According to WC, rhombohedral Sc2In2Al3N7 (space group R-3m, rhombohedral) has a calculated max. energy gap near EF of 1.315 eV and a calculated energy gap between occupied and unoccupied states of 1.315 eV.

According to HSEsol, monoclinic LiCaAlN2 (space group P21/c, monoclinic) has a calculated max. energy gap near EF of 3.972 eV and a calculated energy gap between occupied and unoccupied states of 3.972 eV.

According to hybrid DFT (HSE06), the S_O defect in tetragonal CsRb2IrO4 (space group I-4m2, tetragonal) (1 out of 16) has a calculated max. energy gap near EF of 1.605 eV, a calculated energy gap between occupied and unoccupied states of 1.605 eV, a net spin magnetic moment per cell of 8 μ_B and a maximum atom-resolved spin moment of 0.808 μ_B.

At the optB88-vdW level, double perovskite Sr2CoNbO6 (space group Fm-3m, cubic) shows a calculated max. energy gap near EF of 0.624 eV and a calculated energy gap between occupied and unoccupied states of 0.624 eV.

According to hybrid DFT (HSE06), the Va_Pt (q = 0) defect in a sheet of Ge2PtS2Te2 (35-atom supercell) has a calculated max. energy gap near EF of 0.918 eV and a calculated energy gap between occupied and unoccupied states of 0.918 eV.

According to BEEF-vdW, the Va_Se (q = 0) defect (site 3 of 4) in orthorhombic WMo3Se8 (space group Imm2, orthorhombic) (24-atom supercell) has a calculated max. energy gap near EF of 0.225 eV and a calculated energy gap between occupied and unoccupied states of 0.225 eV.

At the DSH level, MgAuF5 (space group P-1) (remark: doubtful) shows a calculated max. energy gap near EF of 8.086 eV.

According to hybrid DFT (HSE06), the Sb_Se defect (next to 2 Cd, 1 Hg and 1 Zn) in orthorhombic Cd3Hg3Zn2Se8 (space group Cmm2, orthorhombic) (1 out of 16) has a calculated max. energy gap near EF of 0.501 eV and a calculated energy gap between occupied and unoccupied states of 0.000 eV.

At the hybrid DFT (HSE06) level, the Ni_In defect (site 2 of 2) in γ-indium monoselenide (1 out of 14) shows a calculated max. energy gap near EF of 0.269 eV, a calculated energy gap between occupied and unoccupied states of 0.124 eV and a maximum atom-resolved spin moment of 1.588 μ_B. In the lab, undoped InSe (γ, R3m) shows a band gap of 1.29 eV.

At the HISS level, monoclinic potassium tetrafluoromanganate(III) (space group P21/c, monoclinic) shows a calculated max. energy gap near EF of 4.978 eV, a calculated energy gap between occupied and unoccupied states of 4.978 eV and a maximum atom-resolved spin moment of 3.462 μ_B. In experiments on KMnF4 (P21/c), the ordered moment is 2.83 μB (for Mn, 1.5 K, neutron powder diffraction).

According to BEEF-vdW, the Mn_Os defect (site 2 of 2) in orthorhombic osmium disilicide (space group Cmce, orthorhombic) (1 out of 8) (remark: doubtful) has a calculated max. energy gap near EF of 0.484 eV. When undoped OsSi2 (Cmce) is measured, the band gap is 1.4 eV (thermal activation of high-temperature resistivity).

According to DSH, monoclinic SrPd2S4 (space group P21/m, monoclinic) has a calculated max. energy gap near EF of 1.870 eV and a calculated energy gap between occupied and unoccupied states of 1.870 eV.

At the hybrid DFT (HSE06) level, rhombohedral LiScPb2O6 (space group R3, rhombohedral) shows a calculated max. energy gap near EF of 2.267 eV and a calculated energy gap between occupied and unoccupied states of 2.267 eV.

According to hybrid DFT (HSE06), rhombohedral RbZn4P3 (space group R-3m, rhombohedral) has a calculated max. energy gap near EF of 1.162 eV and a calculated energy gap between occupied and unoccupied states of 1.162 eV.

According to hybrid DFT (HSE06), the Se_S (q = 0) defect (site 3 of 4) in triclinic Cd8S4SeTe3 (space group P1, triclinic) (32-atom supercell) has a calculated max. energy gap near EF of 1.081 eV and a calculated energy gap between occupied and unoccupied states of 1.081 eV.

According to GW (G0W0@r2SCAN), a neutral S-on-Se antisite (site 1 of 7) in ZrSn3SSe7 (space group P1) (24-atom cell) (remark: doubtful) has a calculated max. energy gap near EF of 0.537 eV and a calculated energy gap between occupied and unoccupied states of 0.537 eV.